- Ta2Se (space group P4/nmm), Ge substituting for Ta (13-fold site), 6.25% Ge: HSE06+D3(BJ) density of electronic states g(E) within roughly 0.4 eV on either side of the Fermi level 0.344 states/eV per atom
- Ru2YGeC (space group Cmcm), neutral antisite ruthenium on the germanium sublattice, 30 atoms/cell: r²SCAN density of electronic states g(E) within roughly 0.4 eV on either side of the Fermi level 0.473 states/eV per atom
- Ir3Fe (space group P4/mmm), substitutional molybdenum on the iridium site (site 1 of 2), site fraction 1/24: r²SCAN density of electronic states g(E) within roughly 0.4 eV on either side of the Fermi level 0.898 states/eV per atom, total spin magnetic moment of the cell 0.001 Bohr magnetons, max. atomic spin moment m_s 3.089 Bohr magnetons
- AlGa4N4P (space group Imm2): MS-PBEl density of electronic states g(E) within roughly 0.4 eV on either side of the Fermi level 0.047 states/eV per atom
- RuLaMg (space group P31m): HISS density of electronic states g(E) within roughly 0.4 eV on either side of the Fermi level 0.423 states/eV per atom
- In6AgBa (space group P4/mmm): GGA-PBEsol density of electronic states g(E) within roughly 0.4 eV on either side of the Fermi level 0.330 states/eV per atom
- Al2LaCaSi2 (space group P-3m1), neutral calcium vacancy, 24 atoms/cell: HISS+SOC density of electronic states g(E) within roughly 0.4 eV on either side of the Fermi level 0.353 states/eV per atom
- In3Ag13 (space group Amm2), substitutional mercury on the indium site (next to 11 Ag and 1 In), site fraction 1/6: r2SCAN-L (remark: doubtful) density of electronic states g(E) within roughly 0.4 eV on either side of the Fermi level 0.261 states/eV per atom
- GaTi4C2S (space group P-6m2), substitutional zinc on the gallium site, site fraction 1/4: r²SCAN density of electronic states g(E) within roughly 0.4 eV on either side of the Fermi level 0.356 states/eV per atom
- Ga2Ru2YB (space group P4/mmm), neutral gallium vacancy, 24 atoms/cell: GGA-PBEsol density of electronic states g(E) within roughly 0.4 eV on either side of the Fermi level 0.453 states/eV per atom
- Pt2Yb (space group Fd-3m): HSE density of electronic states g(E) within roughly 0.4 eV on either side of the Fermi level 0.538 states/eV per atom
- Ba2MgAu4Ge3 (space group P-4m2), neutral Mg-on-Au antisite (site 3 of 3), 30-atom cell: GGA-PBEsol density of electronic states g(E) within roughly 0.4 eV on either side of the Fermi level 0.459 states/eV per atom
- Co12MoNbTa2 (space group C2), neutral tantalum vacancy, 32 atoms/cell: HSE density of electronic states g(E) within roughly 0.4 eV on either side of the Fermi level 0.365 states/eV per atom, spin polarisation of the electronic states near the Fermi level 1.85 %, total spin magnetic moment of the cell 26.64 Bohr magnetons, max. atomic spin moment m_s 1.628 Bohr magnetons
- Hf2Ti3C2N3 (space group R-3m): r2SCAN+SOC density of electronic states g(E) within roughly 0.4 eV on either side of the Fermi level 0.313 states/eV per atom
- AgCeAs2 (space group P4/nmm): BEEF-vdW density of electronic states g(E) within roughly 0.4 eV on either side of the Fermi level 1.837 states/eV per atom, spin polarisation of the electronic states near the Fermi level 56.08 %, max. atomic spin moment m_s 0.514 Bohr magnetons [experiment: AgCeAs2 (orthorhombic HfCuSi2 derivative, Pbcm): ordered moment 1 μB (powder, for Ce, neutron diffraction)]
- Ti2GaN (space group P63/mmc), Bi substituting for Ga, 1 in 8: r²SCAN density of electronic states g(E) within roughly 0.4 eV on either side of the Fermi level 0.452 states/eV per atom